Simulation summary

Formula & Symmetry & experiment & Theory & Remark & Bulk elastic modulus [GPa] \\
\hline
BaSr3Pd & Pm-3m & - & GGA-PBEsol & - & 20 \\
Sc$_{8}$C$_{2}$O & C2/m & - & GGA-PBEsol & - & 89 \\
Pd4Cu3InSn & Cm & - & HSE & - & 139 \\
InGa$_{5}$BAs$_{7}$ & R3m & - & GFN1-xTB (tight binding) & - & 65 \\
BaSrW2O8 & I-4m2 & - & GGA-PBEsol & - & 61 \\
MgZnHg$_{2}$SeTe$_{3}$ & Pmm2 & - & MACE-MPA-0 (machine-learned potential) & - & 37 \\
CaNiSi$_{2}$ & Cmcm & - & GGA-PBEsol & - & 103 \\
KNaMg$_{2}$Bi$_{2}$ & P4mm & - & PET-MAD-S 1.6+D3(BJ) (machine-learned potential) & - & 25 \\
Ti$_{2}$NbRu$_{6}$Al$_{3}$ & P$\bar{3}$m1 & - & PET-MAD-S 1.6 (machine-learned potential) & - & 201 \\
Sr$_{2}$ScTiO$_{6}$ & Fm$\bar{3}$m & - & MACE-MPA-0 (machine-learned potential) & - & 147 \\
rock-salt ScN & Fm-3m & bulk modulus = 221 GPa (powder, synchrotron XRD in a diamond anvil cell to 53.9 GPa) & r²SCAN & - & 213 \\
VW$_{7}$Mo$_{4}$Pd$_{4}$ & I4mm & - & GGA-PBEsol & - & 280 \\
Zr8C5N3 & R-3m & - & HSE & - & 252 \\
Ti5Re2Mo & Pmm2 & - & GGA-PBEsol & - & 176 \\
Zr4Ni8AlGaSb2 & C2/m & - & GGA-PBEsol & - & 165 \\
Ta$_{3}$Te$_{5}$Se & Cm & - & rVV10 & - & 41 \\
SrAgVTe$_{3}$ & P2$_{1}$/m & - & GGA-PBEsol & - & 43 \\
Ge$_{2}$Bi$_{2}$S$_{5}$ & P$\bar{3}$m1 & - & DFT-LDA & - & 51 \\
Sn$_{2}$Si$_{5}$ & C2/m & - & GGA-PBEsol & - & 72 \\
Mg4ZnIn5 & P-1 & - & PET-OMat-S (machine-learned potential) & - & 40 \\
AsSCl & P3m1 & - & PBEsol+D3 & - & 40 \\
magnesium metavanadate & C2/m & - & GGA-PBEsol & doubtful: this method may have relaxed the cell to another structure than the given one & 39 \\
NaInAs & P$\bar{1}$ & - & SevenNet-l3i5 (machine-learned potential) & - & 23 \\
La2Pd5Pt3Al6 & Pm & - & SevenNet-0 (machine-learned potential) & - & 101 \\